First-principles data

r2SCAN+D3(BJ) gives In2Al2STe3 (P3m1) a ρ of 4.657 g/cm³, a ⟨dNN⟩ of 2.649 angstrom, an a-axis lattice constant of 4.086 angstrom, a unit cell dimension c of 17.22 angstrom and a mean bond length between the Al site and its 4 nearest neighbours of 2.644 angstrom. PBEsol predicts that LuAgS2 (I41md) has a ρ of 7.102 g/cm³, a ⟨dNN⟩ of 2.637 angstrom, an a-axis lattice constant of 5.267 angstrom, a unit cell dimension c of 11.70 angstrom and a mean bond length between the Lu site and its 6 nearest neighbours of 2.654 angstrom. PBEsol gives NiAu5Ga2Bi2 (P3m1) a ρ of 12.98 g/cm³, a ⟨dNN⟩ of 2.676 angstrom, an a-axis lattice constant of 4.404 angstrom and a mean bond length between the Ni site and its 7 nearest neighbours of 2.684 angstrom. r2SCAN+rVV10 predicts that Fe2BiNbO6 (R3) has a ρ of 7.147 g/cm³, a ⟨dNN⟩ of 2.035 angstrom, an a-axis lattice constant of 5.484 angstrom, a unit cell dimension c of 13.64 angstrom and a mean bond length between the Fe site and its 3 nearest neighbours of 2.076 angstrom. Experiment gives YAl2 (Fd-3m) a density of 3.933 g/cm³ (X-ray density) and a = 7.861 Å (Cu2Mg type). PBEsol predicts that YAl2 (Fd-3m) has a ρ of 3.987 g/cm³, a ⟨dNN⟩ of 2.919 angstrom, an a-axis lattice constant of 7.808 angstrom and a mean bond length between the Y site and its 16 nearest neighbours of 3.273 angstrom. r2SCAN predicts that CaIn2Pb (P4/mmm) has a ρ of 7.303 g/cm³, a ⟨dNN⟩ of 3.292 angstrom, an a-axis lattice constant of 4.656 angstrom, a unit cell dimension c of 5.002 angstrom and a mean bond length between the Pb site and its 12 nearest neighbours of 3.375 angstrom. r2SCAN predicts that NbAu7 (Fm-3m) has a ρ of 17.30 g/cm³, a ⟨dNN⟩ of 2.923 angstrom, an a-axis lattice constant of 8.267 angstrom and a mean bond length between the Au site and its 12 nearest neighbours of 2.923 angstrom. As measured, Lu6MoO12 (R-3) has a = 9.594, c = 9.127 Å (powder X-ray diffraction). HSE06 predicts that rhombohedral Lu6MoO12 (R-3) has a ρ of 9.050 g/cm³, a ⟨dNN⟩ of 2.065 angstrom, an a-axis lattice constant of 9.631 angstrom, a unit cell dimension c of 9.168 angstrom and a mean bond length between the Mo site and its 6 nearest neighbours of 1.920 angstrom. r2SCAN predicts that SrAuGa6 (P4/mmm) has a ρ of 7.237 g/cm³, a ⟨dNN⟩ of 2.691 angstrom, an a-axis lattice constant of 4.518 angstrom, a unit cell dimension c of 7.901 angstrom and a mean bond length between the Au site and its 8 nearest neighbours of 2.646 angstrom. r2SCAN+rVV10 gives Sc4Se4TeS (C2/m) a ρ of 4.382 g/cm³, a ⟨dNN⟩ of 2.654 angstrom, an a-axis lattice constant of 19.04 angstrom, a cell parameter along the b axis of 3.884 angstrom, a unit cell dimension c of 6.766 angstrom and a lattice angle β of the conventional cell of 96.83 deg. rev-vdW-DF2 gives Lu2GeBr2 (P-3m1) a ρ of 7.124 g/cm³, a ⟨dNN⟩ of 2.831 angstrom, an a-axis lattice constant of 4.018 angstrom, a unit cell dimension c of 9.710 angstrom and a mean bond length between the Lu site and its 6 nearest neighbours of 2.843 angstrom. PBEsol predicts that Sc2IrCo (I41/amd) has a ρ of 9.145 g/cm³, a ⟨dNN⟩ of 2.704 angstrom, an a-axis lattice constant of 6.271 angstrom and a unit cell dimension c of 12.60 angstrom. r2SCAN predicts that LiNbIrAl (P42/mmc) has a ρ of 9.024 g/cm³ and a ⟨dNN⟩ of 2.672 angstrom. HSE06 predicts that Mg2PbHg4Te7 (R3m) has a ρ of 6.351 g/cm³, a ⟨dNN⟩ of 2.845 angstrom, an a-axis lattice constant of 4.641 angstrom, a unit cell dimension c of 82.06 angstrom and a mean bond length between the Pb site and its 4 nearest neighbours of 3.142 angstrom. r2SCAN predicts that Pd5PbSb (P4/mmm) has a ρ of 11.42 g/cm³, a ⟨dNN⟩ of 2.718 angstrom, an a-axis lattice constant of 4.086 angstrom, a unit cell dimension c of 7.501 angstrom and a mean bond length between the Pb site and its 12 nearest neighbours of 2.899 angstrom. r2SCAN gives Ta6V6PdPt3 (R3) a ρ of 13.90 g/cm³, a ⟨dNN⟩ of 2.561 angstrom, an a-axis lattice constant of 7.039 angstrom, a unit cell dimension c of 17.41 angstrom and a mean bond length between the V site and its 14 nearest neighbours of 2.895 angstrom.